DFT results

GaSeF in R3m, at 6 GPa
functional: r2SCAN+D3(BJ)
volume: 18.6 Å3/atom

ordered In$_{0.4}$Ga$_{0.4}$Al$_{0.2}$As in Imm2
functional: PBEsol
volume: 24.8 Å3/atom

delafossite cuprous aluminate in R$\bar{3}$m, +0.5% biaxial strain in the (10-10) plane
functional: r2SCAN
volume: 10.0 Å3/atom
experimental value: unstrained CuAlO2 (R-3m): volume = 10.04 Å³/atom (diffraction)

intermetallic NiPt in R$\bar{3}$m, +2.25% biaxial strain in the (10-10) plane
functional: PBEsol
volume: 13.4 Å3/atom

intermetallic HfAuAl in F$\bar{4}$3m, +1% biaxial strain in the (001) plane
functional: SCAN
volume: 20.1 Å3/atom

ordered In$_{0.4}$Al$_{0.6}$P in I$\bar{4}$m2
functional: GFN1-xTB (tight binding)
volume: 23.4 Å3/atom

ZnGa$_{2}$STe$_{2}$Se in P1
functional: MS-B86bl
volume: 27.5 Å3/atom

AgCoSeS in Cm
functional: r2SCAN
volume: 18.5 Å3/atom

AlSiCN in P3m1, -1.2% biaxial strain in the (0001) plane
functional: LDA
volume: 10.0 Å3/atom

intermetallic Ir$_{8}$PdPt in P4/m
functional: MACE-MPA-0 (machine-learned potential)
volume: 14.5 Å3/atom

ThSi2-type yttrium disilicide, +1.5% biaxial strain in the (110) plane
functional: optB88-vdW
volume: 19.9 Å3/atom
experimental value: unstrained YSi2 (P6/mmm): volume = 17.53 Å³/atom (diffraction)

Sc$_{3}$P$_{2}$Se in Immm
functional: r2SCAN
volume: 19.3 Å3/atom

CuO in P42/mmc
functional: PET-MAD-S 1.6 (machine-learned potential)
volume: 10.7 Å3/atom
experimental value: CuO (C2/c): volume = 10.13 Å³/atom (diffraction)

intermetallic NiCuAl in Cmcm, +2.4% biaxial strain in the (010) plane
functional: HSE06
volume: 12.2 Å3/atom

Cd$_{4}$SO$_{3}$ in P6$_{3}$mc
functional: WC
volume: 18.1 Å3/atom

ZnSiAsP in I2$_{1}$2$_{1}$2$_{1}$
functional: r2SCAN
volume: 20.1 Å3/atom

ordered GaP$_{0.6}$As$_{0.4}$ in I$\bar{4}$m2
functional: PET-OMAD-S (machine-learned potential)
volume: 21.1 Å3/atom

intermetallic MgHfBi in P4/nmm
functional: PET-OMat-S (machine-learned potential)
volume: 24.5 Å3/atom

CsC2O2 in C2/m, -2.4% uniaxial strain along [010]
functional: MACE-MPA-0 (machine-learned potential)
volume: 20.0 Å3/atom

Ga$_{3}$AlBAs$_{5}$ in Imm2
functional: PBEsol
volume: 20.8 Å3/atom

Zr3NbV4Ge4 in I4mm
functional: r2SCAN
volume: 16.4 Å3/atom

BaPt$_{2}$As (barium platinum arsenide) in I$\bar{4}$2d, at 1 GPa
functional: r2SCAN
volume: 27.3 Å3/atom

ScSnTe in P4/nmm
functional: LDA
volume: 23.3 Å3/atom

W3VSi2C6 in P3m1
functional: PBEsol
volume: 11.6 Å3/atom